| Compound | Space group | System | measured | Method | Volume per atom [A^3/atom] |
|---|---|---|---|---|---|
| MoPt3 | #221 | - | - | r2SCAN | 15.4 |
| 1T-palladium diselenide | #164 | uniaxial [0001] strain of -2% | unstrained PdSe2 (Pbca): volume = 21.20 Å³/atom (diffraction) | OFR2 | 19.4 |
| anti-ThCr2Si2-type La2BiO2 | - | - | - | SevenNet-l3i5 (machine-learned potential) | 23.9 |
| xenon difluoride | #139 | at a pressure of 2 GPa | - | HSE06+D3 | 19.8 |
| CdMg2S3 | I-4m2 | - | - | PET-OMAD-S (machine-learned potential) | 23.2 |
| NaSbSe2 | #166 | (11-20) biaxial strain, ε = +0.75% | - | r2SCAN | 26.1 |
| TaB2 | P63/mmc | - | TaB2 (P6/mmm): volume = 8.93 Å³/atom (diffraction) | LDA | 9.4 |
| Sc2BiSbSe2 | #99 | - | - | N12 | 23.4 |
| LaYAgMg | P4mm | - | - | SCAN+rVV10 | 26.8 |
| zircon-type lanthanum vanadate | - | - | LaVO4 (P21/c): volume = 13.90 Å³/atom (293 K, diffraction) | LDA | 14.5 |
| Mo2IrNi | #47 | - | - | HSE06 | 13.7 |
| ordered Ga0.25Al0.75N | #12 | (001) biaxial strain, ε = -1% | - | PET-MAD-S 1.6 (machine-learned potential) | 8.4 |